Simulation summary

[PET-OMat-S (machine-learned potential)] ruthenium sesquioxide (Ru2O3) (R-3c) (remark: without LO-TO splitting): top optical phonon = 545 cm-1
[rigid-ion Morse (force field)] ordered Mg0.75Zn0.25O (Cmmm), (001) in-plane biaxial strain of -2% (remark: without LO-TO splitting): top optical phonon = 732 cm-1
[r2SCAN] hcp aluminum (remark: without LO-TO splitting): top optical phonon = 341 cm-1
[PET-OMAD-S (machine-learned potential)] Al2AsGa3N4 (R3m) (remark: without LO-TO splitting): top optical phonon = 732 cm-1
[rigid-ion Morse (force field)] rutile germanium oxide (P42/mnm), under +4.5% shear between [100] and [001] (remark: without LO-TO splitting): top optical phonon = 978 cm-1; vs measured: unstrained GeO2 (rutile-type, P42/mnm): highest zone-centre phonon 873 cm⁻¹ (300 K, micro-Raman spectroscopy)
[PBE] scandium tantalate (ScTaO4) (P-4m2) (remark: without LO-TO splitting): top optical phonon = 658 cm-1
[PBEsol] ordered LiCd0.5Zn0.5P (R3m), (0001) in-plane biaxial strain of +1% (remark: without LO-TO splitting): top optical phonon = 390 cm-1
[PET-OMat-S (machine-learned potential)] AlC2Hf (P4/mmm) (remark: without LO-TO splitting): top optical phonon = 688 cm-1
[PET-MAD-S 1.6 (machine-learned potential)] CNRuW (Pmn21) (remark: without LO-TO splitting): top optical phonon = 724 cm-1
[PBE] 4H-silicon carbide (P63mc), under 10 GPa pressure (remark: without LO-TO splitting): top optical phonon = 937 cm-1; vs measured: SiC (3-layer polytype, F-43m) at ambient pressure: highest zone-centre phonon 795 cm⁻¹ (Raman)
[PBE] HgPbSTe (R3m) (remark: without LO-TO splitting): top optical phonon = 177 cm-1
[PBE] hexagonal diamond Si (P63/mmc), -1% biaxial strain in the (10-10) plane (remark: without LO-TO splitting): top optical phonon = 508 cm-1; vs measured: unstrained Si (4-layer polytype, P63/mmc): highest zone-centre phonon 516 cm⁻¹ (powder, Raman at room temperature)
[MACE-MPA-0 (machine-learned potential)] Pb2AsNbO6 (Amm2) (remark: doubtful: it relaxed to a cell whose proportions differ from the given one's by over 8%; without LO-TO splitting): top optical phonon = 710 cm-1
[PBE] Cu2LaSi2 (I4/mmm) (remark: without LO-TO splitting): top optical phonon = 367 cm-1
[GFN1-xTB (tight binding)] boron nitride (BN) (P-6m2), (0001) in-plane biaxial strain of +3% (remark: without LO-TO splitting): top optical phonon = 1086 cm-1; vs measured: unstrained BN (hexagonal, AA' stacking, P63/mmc): highest zone-centre phonon 1367 cm⁻¹ (infrared spectroscopy)
[PET-OMat-S+D3(BJ) (machine-learned potential)] ScSbSe2Te (R3m) (remark: without LO-TO splitting): top optical phonon = 256 cm-1